Simulation summary

## SnSeTe (P63mc), on the lattice of MoSeTe
rev-vdW-DF2 results
remark: doubtful
D(E) averaged from about 0.2 eV below to about 0.2 eV above E_F: 0.688 states/eV per atom

## wurtzite InAs
PBE+D3 results
remark: doubtful
shear modulus (VRH average): 23.41 GPa
Hill-averaged Young's modulus: 61.22 GPa
elastic modulus C11: 85.80 GPa
elastic modulus C12: 43.20 GPa
elastic modulus C13: 28.12 GPa
elastic modulus C33: 107.0 GPa
experimental value: InAs (F-43m): shear modulus 29.5 GPa (isotropic average of measured elastic constants), Young's modulus 74 GPa

## YGaAl2N4 (P-42m)
PBEsol results
directionally averaged hole effective mass (harmonic mean): 1.605 m0

## Ga4TeSe3 (P3m1)
PBE+D3(BJ) results
electron effective mass m*: 0.09 m0